First-principles data

GGA-PBEsol run on orthorhombic ScAg₂F₅ in Immm, #71, at 3 GPa finished: cell volume per atom = 13.6 Å^3/atom
RPA@r2SCAN run on rhombohedral lithium thioindate (LiInS₂) in R3̄m, #166 finished: ΔHf = -1.17 eV/atom
GGA-PBEsol run on trigonal Al₂GaPSb₂ in P3m1, #156, on the lattice of GaAl2PAs2 finished: average distance from each atom to its closest neighbor = 2.385 angstrom, average distance from the Sb site to its 4 nearest neighbors = 2.487 angstrom
GGA-PBEsol run on tetragonal CaPbF₄ in I4₁/amd, #141 finished: hole eff. mass (directional harmonic avg.) = 2.849 m₀, polycrystalline shear modulus in the Voigt-Reuss-Hill approximation = 29.65 GPa, E_VRH = 79.18 GPa, stiffness matrix element C11 = 132.9 GPa, stiffness matrix element C12 = 60.62 GPa
GGA-PBEsol run on trigonal ordered In₀.₂₅Al₀.₇₅Sb in P3m1, #156, +3% biaxial strain in the (11-20) plane, other dimensions held (remark: without LO-TO splitting) finished: highest-frequency Γ mode without LO–TO splitting = 297 cm-1
r2SCAN+D4 run on orthorhombic strontium peroxide (SrO₂) in Cmcm, #63 (remark: without LO-TO splitting) finished: highest-frequency Γ mode without LO–TO splitting = 888 cm-1; vs measured: SrO2 (I4/mmm): highest zone-centre phonon = 865 cm⁻¹ (powder, Raman)
GGA-PBEsol run on Ti2WAl3 in R-3m finished: bulk modulus B = 145 GPa
r2SCAN+D3(BJ) run on monoclinic SnCl₃ in C2/m, #12, at 8 GPa (remark: doubtful: the cells may differ in a second way, such as a distortion that only some of them made, so their differences needn't come from the stated change; without LO-TO splitting) finished: highest-frequency Γ mode without LO–TO splitting = 383 cm-1